When Sr2Au2ZnSi5 in Amm2 is calculated with PET-OMat-S (machine-learned potential), the incompressibility is 70 GPa.
When KVOBr3Cl in P1 is calculated with rVV10, the calculated lowest direct band-gap energy E_dir is 0.824 eV.
When C in Fd-3m (+3% biaxial strain in the (110) plane) is calculated with GFN1-xTB (tight binding), the calculated energy gap is 5.17 eV. In the lab, unstrained C (diamond, Fd-3m) shows a band gap of 5.3 eV (300 K).
When GeS3TeZr in P3m1, no. 156 (at the lattice parameters of ZrSnS3Te) is calculated with r2SCAN+rVV10 (remark: without LO-TO splitting), the ω_max(Γ) is 332 cm⁻¹.
When C2GaZnZr4 in P-6m2, no. 187 is calculated with PBEsol, the V/N is 16.6 A^3/atom.
When 1T-niobium ditelluride is calculated with vdW-DF3-opt2, the V/N is 26.6 A^3/atom. Measurements on NbTe2 (C2/m) find a volume of 26.20 Å³/atom (diffraction).
When HgZn4S2Se3 in R3m is calculated with r2SCAN, the calculated energy gap is 1.24 eV.
When Ag2Ga2LaSr in P-3m1, no. 164 is calculated with PBEsol, the ΔH_f is -0.42 eV atom⁻¹.